DFT results

When Nb4B3C2 (Cmcm) is measured, the volume is 10.55 Å³/atom (diffraction). We ran DFT-r2SCAN on Nb4B3C2 (space group Cmcm) and found that its average volume per atom is 10.6 Å³ per atom.
When Sc<sub>2</sub>OSe<sub>2</sub> (space group C2/m) is calculated with DFT-r2SCAN, the average volume per atom is 20.3 Å³ per atom.